Calculated properties

Q: What does DD-RSH-CAM give for NaYbO2 (space group R-3m) (remark: 4f levels left out)?
A: The theoretical band gap is 7.5 eV.
In the lab, it shows a band gap of 4.5 eV (optical absorption).

Q: What does SevenNet-l3i5 (machine-learned potential) give for TiAlCo2 (space group P4/mmm)?
A: The formation energy is -0.6 eV per atom.
Experiment gives TiAlCo2 (Fm-3m) a formation enthalpy of -0.57 eV/atom (powder, 298 K, high-temperature direct synthesis calorimetry).

Q: What does B3LYP give for In4TeS3 (space group C2/m) (Cm order with 0% unlike pairs)?
A: The theoretical band gap is 1.8 eV.

Task: estimate the SCAN+rVV10 result for KNaMnCl6 (space group P312) (remark: doubtful: it includes the strain energy of another functional's geometry).
Answer: formation energy -1.6 eV per atom

Task: estimate the PET-OMat-S (machine-learned potential) result for Ga4N2PSb (space group R3m) (remark: doubtful: it includes the strain energy of another functional's geometry).
Answer: formation energy -0.1 eV per atom

Q: What does MN12-SX give for CsGaTe2 (space group Ama2)?
A: The theoretical band gap is 2.0 eV.

Q: What does optB88-vdW give for ZrTaTi2Si4 (space group Pmmm)?
A: The density of states within about 0.2 eV of the Fermi level is 0.542 states/eV per atom.

Task: estimate the LDA result for Ni4AgSe8 (space group F-43m) (+2.4% strain applied along the [111] axis).
Answer: volume 19 Å³ per atom

Q: What does PET-OMat-S (machine-learned potential) give for W2Zr3C5 (space group R-3m) (remark: without LO-TO splitting)?
A: The highest zone-center phonon frequency is 661 cm⁻¹.

Task: estimate the HSE06 result for Hf2CN (space group Pmm2).
Answer: theoretical band gap 0.0 eV

Q: What does LAK give for TiIr4In3 (space group I4/mmm)?
A: The density of states within about 0.2 eV of the Fermi level is 0.312 states/eV per atom.

Q: What does r2SCAN+rVV10 give for C2I4O2Pt2 (space group C2/c) (at 4 GPa)?
A: The theoretical band gap is 1.5 eV.

Q: What does PBEsol give for Ga2Sn4BiAs (space group P1)?
A: The density of states within about 0.4 eV of the Fermi level is 0.192 states/eV per atom and the energy relative to the I-4 order is 3.596 meV/atom.

Q: What does PBEsol give for YRh2Al2 (space group I4/mmm)?
A: The volume is 17 Å³ per atom.

Task: estimate the PBEsol result for IrGe (space group F-43m).
Answer: volume 20 Å³ per atom
When IrGe (Pnma) is measured, the volume is 15.37 Å³/atom (diffraction).

Q: What does r2SCAN+D3(BJ) give for HfSnSe4 (space group P-3m1) (+1% biaxial strain in the (0001) plane)?
A: The energy relative to the unstrained cell is 2.197 meV/atom and the mean in-plane stress, positive in tension is 1.385 GPa.